DFT results

crystal	space group	system	measured	functional	remark	result
Ba₆SbB₃S₁₂	P2₁/c, no. 14	-	volume = 25.59 Å³/atom (293 K, diffraction)	DFT-HSE06	-	mean atomic volume 26 A^3/atom
CuInTe2	I-42d	-	-	rVV10	-	elastic stiffness c33 57.5 GPa; elastic stiffness c44 24.7 GPa; elastic stiffness c66 25.3 GPa
rock-salt TbN	-	-	bulk modulus = 176 GPa (high-pressure X-ray powder diffraction to 43 GPa)	r2SCAN, Reuss's bound at 300 K	-	K0 166 GPa
rock-salt EuSe	-	-	formation enthalpy = -392.4 kJ/mol, or -2.033 eV/atom (rock-salt, 298 K)	rVV10	-	formation energy from the elements -2.0 eV per atom
RbBO₂	R3̄c, no. 167	-	-	r2SCAN+D3	-	computed smallest direct gap 4.66 eV
rock-salt SrSe	Fm3̄m, no. 225	-	zone-centre TO phonon = 141 cm⁻¹	DFT-r2SCAN	-	TO phonon frequency at Γ 135 cm⁻¹
B2 RhAl	Pm-3m	-	-	MS2	-	mean atomic volume 13 A^3/atom
barium cobalt fluoride BaCoF₄	Cmc2₁, no. 36	-	-	B3LYP	-	computed smallest direct gap 4.89 eV
chalcopyrite MgSiP₂	-	-	band gap = 2.34 eV (chalcopyrite, UV-vis-NIR transmittance)	rVV10	-	computed bandgap energy 1.4 eV
half-Heusler ZrNiSn	F4̄3m, no. 216	-	a = 6.113 Å (diffraction)	vdW-DF2	-	lattice constant a 6.292 Å
bismuth iron oxide Bi₂Fe₄O₉	Pbam, no. 55	-	optical gap = 2.13 eV (mullite-type, powder, direct transition, calcined above 873 K, diffuse reflectance)	B3LYP	-	computed bandgap energy 3.5 eV
potassium copper sulfide KCu₃S₂	C2/m, no. 12	-	-	vdW-DF3-opt2	-	formation energy from the elements -0.5 eV per atom
manganese oxide Mn₂O₃	Pbca, no. 61	-	ordered moment = 3.1 μB (for Mn, 2 K, neutron powder diffraction)	BEEF-vdW	-	Mn spin moment 3.29 μ_B
eulytite-type Bi₄Ge₃O₁₂	-	-	volume = 15.22 Å³/atom (diffraction)	r2SCAN+rVV10	-	mean atomic volume 15 A^3/atom
YNi2B2C	I4/mmm	-	C33 = 256.1 GPa (77 K, ultrasonic phase method), C44 = 64.4 GPa (single crystal, 300 K, resonant ultrasound spectroscopy), C66 = 142 GPa (300 K, ultrasound)	rVV10	-	elastic stiffness c33 264 GPa; elastic stiffness c44 59.8 GPa; elastic stiffness c66 124 GPa
chalcopyrite CuAlS2	I-42d	-	a = 5.323, c = 10.44 Å (chalcopyrite, 298 K)	DFT-PBEsol	-	lattice constant a 5.254 Å; c 10.462 Å
perovskite BaZrS₃	-	-	-	rev-vdW-DF2	-	mean atomic volume 25 A^3/atom
C15 YbAl₂	-	-	-	r2SCAN+rVV10	-	formation energy from the elements -0.5 eV per atom
CdCl2-type MnCl₂	-	-	formation enthalpy = -481.3 kJ/mol (298 K)	MS2	-	formation energy from the elements -1.3 eV per atom
perovskite KCuF3	I4/mcm	-	-	vdW-DF-cx	-	total magnetic moment per atom 0.0 μB per atom
MnPS₃	C2/m, no. 12	-	-	B3LYP	it relaxed far from the starting structure	formation energy from the elements -0.7 eV per atom
zinc-blende BeS	-	-	-	B3LYP	-	computed smallest direct gap 7.24 eV
cubic CrN	-	-	CrN (Fm-3m): C11 = 540 GPa (film, X-ray diffraction strain analysis of a polycrystalline coating)	PBE+D3	in the listed cell's axes, as a mean over any domains of the calculated Pmmn structure	elastic stiffness c11 584 GPa; elastic stiffness c12 106 GPa; elastic stiffness c13 106 GPa; elastic stiffness c33 584 GPa; elastic stiffness c44 123 GPa; elastic stiffness c66 123 GPa
KCu₄AsS₄	P2₁, no. 4	-	volume = 19.65 Å³/atom (293 K, diffraction)	revPBE+D3	-	mean atomic volume 18 A^3/atom
MnIrSn intermetallic	F4̄3m, no. 216	-	volume = 19.69 Å³/atom (diffraction)	AM05	-	mean atomic volume 18 A^3/atom
AgBiP₂S₆	P1̄, no. 2	-	a = 6.383, b = 7.144, c = 9.537 Å (single crystal, 298 K, single-crystal X-ray diffraction, on the paper's own axes)	DFT-PBE	it relaxed far from the starting structure	lattice constant a 6.521 Å; b 7.646 Å; c 10.076 Å; unit-cell parameter α 96.45 degrees; β 89.50 degrees; unit-cell parameter γ 97.32 degrees
LBO (LiB₃O₅)	-	-	formation enthalpy = -1113.7 kcal/mol for Li2B6O10, or -2.683 eV/atom (polycrystal, 298 K, solution calorimetry)	DFT-PBE	-	formation energy from the elements -2.4 eV per atom
beryllium bromide BeBr₂	Ibam, no. 72	-	-	r2SCANh	-	computed smallest direct gap 6.89 eV
CeIn₃ intermetallic	Pm3̄m, no. 221	on the r2SCAN structure	formation enthalpy = -47.88 kcal/mol, or -0.5191 eV/atom (AuCu3 type, 298 K, DTA)	RPA	from fcc In	formation energy from the elements -0.5 eV per atom
CsPbI₂Br	Pnma, no. 62	-	-	DFT-r2SCAN	-	cohesive energy per atom 2.76 eV per atom
wurtzite-derived BeSiN₂	-	-	a = 4.977, b = 5.747, c = 4.674 Å (diffraction, on the paper's own axes)	DFT-PBEsol	-	lattice constant a 4.973 Å; b 5.741 Å; c 4.673 Å
LiTi₂O₄ spinel	-	-	a = 8.403 Å (normal spinel, powder x-ray diffraction)	vdW-DF-cx	-	lattice constant a 8.375 Å